DFT results

compound; space group; system; functional; calculated VBM–CBM gap [eV]; expt.
orthorhombic Y2PtAl; Amm2; -; HLE17; 0.00; -
hexagonal close-packed niobium; -; -; HSE06; 0.00; Nb (Im-3m): band gap = 0 eV (a metal, no gap)
tetragonal Ba4SbBiO; I4mm; -; r2SCAN+D4; 0.92; -
orthorhombic Ti6WIr5; Cmmm; -; r2SCAN; 0.00; -
orthorhombic ordered LaAuAl0.5In0.5Ga2; Pmm2; 2:2 superlattice; HISS; 0.00; -
wurtzite GeC; P63mc; -; PBEsol; 2.27; -
tetragonal Hf2Zr2MnFe3; P4mm; 2:2 superlattice; r2SCAN; 0.00; -
rhombohedral GaAlO3; R3c; -; HSE06; 5.89; GaAlO3 (alloy, R-3c): band gap = 6.45 eV (film, XPS energy-loss onset)
monoclinic Ni2GaSnAl; P2/c; 2:2 superlattice; r2SCAN; 0.00; -
monoclinic Ba2Au2GaSn; P2_1/c; 2:2 superlattice; HSE06; 0.00; -
monoclinic ordered YCo2Si0.5Ge0.5; C2/m; 2:2 superlattice; PBEsol; 0.00; -
monoclinic Cs2NiRhS4; P2/m; 3:3 superlattice; PBEsol+DMFT; 0.00; -